Computed values

PW91 predicts that Sb2FeAlO6 (space group C2/m, #12) (remark: doubtful) has a net magnetization of 0.38 Bohr magnetons per atom. DFT-PBEsol gives CdZnMn4O8 (space group F222, #22) (+1.5% biaxial strain in the (001) plane) a net magnetization of 0.00 Bohr magnetons per atom. DFT-PBEsol gives CrO2 (space group Pnma) (spins ferromagnetic) a net magnetization of 0.67 Bohr magnetons per atom. When CrO2 (P42/mnm) is measured, the saturation moment per atom is 0.67 μB (approximate). DFT-r2SCAN gives HfTiV2O8 (space group Cmm2, #35) (+2% biaxial strain in the (010) plane, other dimensions held) a net magnetization of 0.17 Bohr magnetons per atom. DFT-PBEsol predicts that AgCrTe2 (space group R3m, #160) has a net magnetization of 0.75 Bohr magnetons per atom. DFT-r2SCAN predicts that AgFeRhF6 (space group P42nm) has a net magnetization of 0.45 Bohr magnetons per atom. DFT (LDA) gives Sr2RuSnO6 (space group I4/m, #87) a net magnetization of 0.20 Bohr magnetons per atom. DFT-PBE gives Ti2MnFe (space group P4/mmm, #123) (+2.25% biaxial strain in the (001) plane, other dimensions held) a net magnetization of 0.15 Bohr magnetons per atom. DFT-PBE predicts that Mn3InN (space group Pm-3m, #221) has a net magnetization of 0.71 Bohr magnetons per atom. When it is measured, the saturation moment per atom is 0.618 μB (perovskite, ferromagnetic, per Mn atom). LDA+U predicts that CaCr2O4 spinel (spins ferromagnetic) has a net magnetization of 0.86 Bohr magnetons per atom. DFT-PBE predicts that Fe (space group I4/mmm) (-0.8% uniaxial strain along [100]) has a net magnetization of 0.00 Bohr magnetons per atom. Measurements on Fe (bct, I4/mmm) find a saturation moment per atom of 2.2 μB (40 K, 0.8 nm film on MgO(001), Au capped, polarised neutron reflection). DFT-r2SCAN gives RbCrTa2O7 (space group Pmc2_1, #26) a net magnetization of 0.27 Bohr magnetons per atom. DFT-PBE gives Nb2Co3Ag (space group R-3m, #166) (-0.5% uniaxial strain along [1-100]) (remark: doubtful) a net magnetization of 0.79 Bohr magnetons per atom. DFT-PBE gives Co3NiB2 (space group Fmm2) (+0.75% uniaxial strain along [010]) a net magnetization of 0.45 Bohr magnetons per atom. DFT-PBE predicts that Fe2MnNi (space group P2/m) (remark: not the ground state) has a net magnetization of 1.14 Bohr magnetons per atom. DFT-PBE gives V3Mn3Pb2 (space group Pm, #6) (remark: doubtful) a net magnetization of 0.52 Bohr magnetons per atom. DFT-PBEsol predicts that Co3Ni (space group P2/m) (+1% uniaxial strain along [001]) has a net magnetization of 1.37 Bohr magnetons per atom. DFT-PBE gives MnFeIrNi5 (space group Pmm2, #25) a net magnetization of 1.08 Bohr magnetons per atom. HSEsol gives MnTe (space group P63/mmc) (remark: not the ground state) a net magnetization of 2.20 Bohr magnetons per atom. DFT-PBEsol gives NiHgF3 (space group Pm-3m) (spins alternating (110) planes) a net magnetization of 0.00 Bohr magnetons per atom. DFT-PBEsol gives LaFeO3 (space group Pm-3m, #221) a net magnetization of 0.56 Bohr magnetons per atom. Experimentally, LaFeO3 (orthorhombic perovskite, Pnma) has a saturation moment per atom of 0.0088 μB (single crystal, in a saturating field, weak ferromagnetic moment of canted antiferromagnet, bulk). DFT (LDA) predicts that K3CoF6 (space group Fm-3m, #225) has a net magnetization of 0.40 Bohr magnetons per atom. DFT-PBEsol gives SrPbRu2O6 (space group I-42m, #121) (+2% biaxial strain in the (110) plane, other dimensions held) a net magnetization of 0.33 Bohr magnetons per atom. DFT-r2SCAN gives CuO2 (space group Fd-3m, #227) a net magnetization of 0.33 Bohr magnetons per atom. DFT-PBE predicts that spinel ZnCr2S4 (spins ferromagnetic) has a net magnetization of 0.86 Bohr magnetons per atom. When ZnCr2S4 (Fd-3m) is measured, the saturation moment per atom is 0.8571 μB (single crystal, in a saturating field, 1.5 K, pulsed-field magnetisation). DFT-PBE gives NaSmS2 (space group P4/mmm, #123) (-2.4% biaxial strain in the (001) plane) a net magnetization of 1.25 Bohr magnetons per atom. optB88-vdW gives Mn3O4 (space group Fdd2, #43) (-0.8% uniaxial strain along [001]) a net magnetization of 0.00 Bohr magnetons per atom. Experimentally, Mn3O4 (I41/amd) has a net moment of 0.264 μB/atom (the net moment of a spiral magnetic structure, on a single crystal). PBE+U gives Gd10Os3Ru3Zn4 (space group R3, #146) a net magnetization of 3.58 Bohr magnetons per atom. DFT-r2SCAN gives Ta2Cr3CN4 (space group Amm2) a net magnetization of 0.16 Bohr magnetons per atom. DFT-PBEsol gives FeCo3Ni (space group Cm, #8) (-1.5% biaxial strain in the (001) plane) a net magnetization of 1.58 Bohr magnetons per atom. PBE+U gives AgNi2SbO4 (space group P4/nmm, #129) a net magnetization of 0.50 Bohr magnetons per atom. revPBE gives VN (space group Fm-3m) (on the lattice of NbN) a net magnetization of 0.72 Bohr magnetons per atom.